r2SCAN predicts that Al7Mg2 (P-31m) has a volume of 17.2 Å³/atom.

HSE06 predicts that Mo3MgS4 (P-1) has a calculated band gap of 1.87 eV.

PBEsol gives Pt3TiSc2 (112) (Immm) a surface energy of 1.62 J/m2.

r2SCAN+U+rVV10 gives Ni5(TeO3)4Cl2 (C2/c) a largest atomic moment of 1.70 μB, a magnetisation of 0.00 T and a lead of parallel spins over the best other order of -7 meV per magnetic atom.

r2SCAN gives AlMoHf (Imma) a volume of 17.5 Å³/atom.

r2SCAN predicts that Y3BiS6 (P21/m) has a density of 4.94 g/cm³, an energy above competing phases of 27 meV/atom and a cohesive energy of 5.12 eV/atom.

DD-r2SCANH with spin-orbit coupling gives Ga2GeS (I-42d) an excess of the least direct gap over the band gap by DD-r2SCANH of 0.00 eV.

r2SCAN gives AuCu3-type Ga3Sc an energy of formation of -0.51 eV/atom.

r2SCAN+rVV10 predicts that Al2Te5 (I4/m) has an energy of formation of -0.39 eV/atom.

r2SCAN gives a neutral palladium-site vacancy (V(Pd)) in PdLu3 (Pnma) a change of the net moment by a vacancy of 0.90 μB.

LDA gives SnGa2Te (I-42d) a bulk modulus of 47 GPa.

r2SCAN predicts that Y4Sb3Se (01-15) (R-3m) has a surface energy of 0.73 J/m2.

Experiment gives MgAgSb (I-4c2) a volume of 22.27 Å³/atom (diffraction). r2SCANh predicts that MgAgSb (F-43m) has a volume of 22.9 Å³/atom.

PBEsol gives Rh3SrP2 (11-3) (C2/m) a work function of 3.83 eV.

HSE06 gives Ag7ZnP8O28 (C2) an energy of formation of -1.53 eV/atom.

r2SCAN gives Zr15HfO32 (I-42m) a density of 6.31 g/cm³, an energy above competing phases of 28 meV/atom and a cohesive energy of 7.52 eV/atom.

r2SCAN+rVV10 predicts that ZnCu2GeTe2S2 (C2) has a volume of 22.3 Å³/atom.

r2SCAN predicts that Eu3Ge5 (P-62m) has a calculated band gap of 0.00 eV.

Experimentally, Te4O9 (R-3) has a volume of 13.97 Å³/atom (diffraction). HSE06+D3 gives Te4O9 (R-3) a volume of 13.8 Å³/atom.

r2SCAN gives InGaN2 (Pmc21) a volume of 13.3 Å³/atom.

r2SCAN predicts that Ir2Sr2O7 (Fd-3m) has a net moment of 0.09 μB/atom.

r2SCAN predicts that PdCoP (P4/nmm) has a density of 8.76 g/cm³, an energy above competing phases of -60 meV/atom, a cohesive energy of 4.61 eV/atom and a states at Fermi level of 0.23 per eV per atom.

r2SCAN gives potassium calcium bromide (Pnma) a net moment of 0.00 μB/atom.

GW (G0W0 from r2SCAN) gives ZnMg3S4 (I-42m) (start: r²SCAN) a calculated band gap of 5.04 eV.